Simulation summary

crystal & space group & system & method & remark & result & experiment \\
\hline
L12 NbRh₃ & - & - & optPBE-vdW & - & volume per atom 15 A^3/atom & volume 14.43 Å³/atom (diffraction) \\
ordered NaAuBaTe₀.₅Se₁.₅ & P1, triclinic & - & PBEsol & - & bulk modulus K 29 GPa & - \\
Co3Si & Pm-3m & -0.75% biaxial strain in the (111) plane & r2SCAN & - & magnetic moment per atom 1.1 μB/atom & - \\
Y₃PtNi₂ & P4/mmm, tetragonal & - & optPBE-vdW & - & D(E) averaged from about 0.2 eV below to about 0.2 eV above EF 0.662 states/eV per atom & - \\
BSi₂As & I4̄2d, tetragonal & (001) in-plane biaxial strain of -0.75% & HSE06 & - & volume per atom 16 A^3/atom & - \\
In₇N₃Sb₄ & R3, rhombohedral & 6 GPa & PBEsol & - & D(E) averaged from about 0.4 eV below to about 0.4 eV above EF 0.187 states/eV per atom & - \\
PbCdSn₂Se₄ & Pmmm, orthorhombic & - & r2SCAN & - & volume per atom 27 A^3/atom & - \\
HfPdGe & F-43m & - & PBEsol & without LO-TO splitting & ω_max(Γ) 206 cm⁻¹ & - \\
In4GaPAs4 & Imm2 & - & BEEF-vdW & - & formation energy -0.2 eV/atom & - \\
MgLuYAl & F4̄3m, cubic & - & LDA & - & elastic stiffness c44 68.62 GPa; Poisson's ratio (Voigt–Reuss–Hill average) 0.245; longitudinal sound speed in the polycrystalline material 4.490 km s⁻¹; polycrystalline transverse sound velocity 2.609 km s⁻¹; elastic-constant Debye temperature TD 305.9 K & - \\
VCu & Cmmm & on the lattice of VIr & TASK & - & calculated VBM–CBM gap 0.0 eV & - \\
CNH6F & R3m & +1.5% biaxial strain in the (0001) plane, other dimensions held & DD-r2SCANH & - & calculated lowest direct bandgap 11.79 eV & - \\
TiTaW₂ & F4̄3m, cubic & - & r2SCAN & - & formation energy 0.0 eV/atom & - \\
Ga2NAs & P3m1 & +0.5% biaxial strain in the (0001) plane & HSE06 & - & volume per atom 17 A^3/atom & - \\
C11b Cr2Al & I4/mmm & -2% uniaxial strain along [100] & r2SCAN & without LO-TO splitting & ω_max(Γ) 408 cm⁻¹ & - \\
MgBi4O8 & P-1 & -1% biaxial strain in the (001) plane & HSE06 & - & a 6.210 angstrom; unit cell dimension b 6.185 angstrom; unit-cell parameter c 6.506 angstrom; calculated density 8.383 g/cc; mean NN distance 2.128 angstrom; minimum first-shell coordination distance d_min of O 2.067 angstrom & - \\
Ni₂AuZn₃ & P4/mmm, tetragonal & - & r2SCAN & - & volume per atom 13 A^3/atom & - \\
B₅P₂As₂Sb & R3m, rhombohedral & - & r2SCAN & - & electron band mass 0.30 m0 & - \\
NbGa & Cmcm, orthorhombic & (010) in-plane biaxial strain of -1% & r2SCAN & - & volume per atom 16 A^3/atom & - \\
LiLa₂FeO₆ & R3̄, rhombohedral & - & PBEsol & not the ground state & maximum local spin moment 2.230 μB & - \\
In5GaP5As & P3m1 & -1% biaxial strain in the (11-20) plane & PBEsol+D3(BJ) & doubtful: the gap is so narrow that the bands may be crossed or inverted & calculated VBM–CBM gap 0.1 eV & - \\
In₄NPAs₂ & R3m, rhombohedral & uniaxial [11̄00] strain of +2% & optB88-vdW & - & D(E) averaged from about 0.2 eV below to about 0.2 eV above EF 0.094 states/eV per atom & - \\
InGa₂PSb₂ & Cm, monoclinic & - & r2SCAN & - & calculated density 5.307 g/cc; mean NN distance 2.508 angstrom; a 14.16 angstrom; unit cell dimension b 4.256 angstrom; unit-cell parameter c 6.050 angstrom; conventional-cell β 114.9 ° & - \\
ZrTe2 & Fd-3m & - & r2SCAN & without LO-TO splitting & ω_max(Γ) 209 cm⁻¹ & - \\
BiInO3 & Pnma & - & HLE16 & - & mean high-frequency relative permittivity 5.093; polarization-averaged long-wavelength refractive index 2.257 & - \\
Al6As5N & P31m & - & LDA & - & hole effective mass (harmonic mean over directions) 0.306 m0; excess enthalpy over a mechanical mixture of P63mc AlN and P63mc AlAs 93.10 meV per atom & - \\
As₄Se₃ & R3̄m, rhombohedral & 1.5 GPa & r2SCAN+D3(BJ) & - & volume per atom 22 A^3/atom & - \\
ordered Mg₀.₂Cd₀.₈O & I4̄, tetragonal & - & PBEsol & doubtful: the gap is so narrow that the bands may be inverted & electron band mass 0.06 m0 & - \\
GaAl2As3 & I-4m2 & +1% uniaxial strain along [001] & PBEsol on HSE06 bands + SOC & - & orientation-averaged electron mobility at 300 K 421.6 cm²/Vs; electron mobility along the stress direction at 300 K 531.7 cm²/Vs; average electron mobility perpendicular to the stress at 300 K 366.6 cm²/Vs; 300 K hole mobility μp, avg. over crystal directions 281.5 cm²/Vs; μh along the stress axis at 300 K 239.9 cm²/Vs; average μh normal to the stress axis at 300 K 302.3 cm²/Vs & - \\
Ga₂BiSbS₄ & P2, monoclinic & - & optB88-vdW & doubtful: it includes the strain energy of another functional's geometry & excess enthalpy over a mechanical mixture of P2/c GaBiS₂ and P2/c GaSbS₂ -0.819 meV per atom & - \\
ordered Mg₀.₆Hg₀.₄Se & R3m, rhombohedral & lattice fixed to that of Cd₃Hg₂Se₅ & PET-OMAD-S (machine-learned potential) & without LO-TO splitting & ω_max(Γ) 282 cm⁻¹ & - \\
NbV2Au3 & P4/mmm & - & PBEsol & - & lowest optical phonon frequency at Γ (imaginary shown as negative) 67.43 cm⁻¹; phonon-limited basal-plane resistivity at 300 K 19.11 micro-ohm cm; phonon-limited resistivity along the c axis at 300 K 36.84 micro-ohm cm; λep 0.678; 300 K electron mean free path 3.916 nm & - \\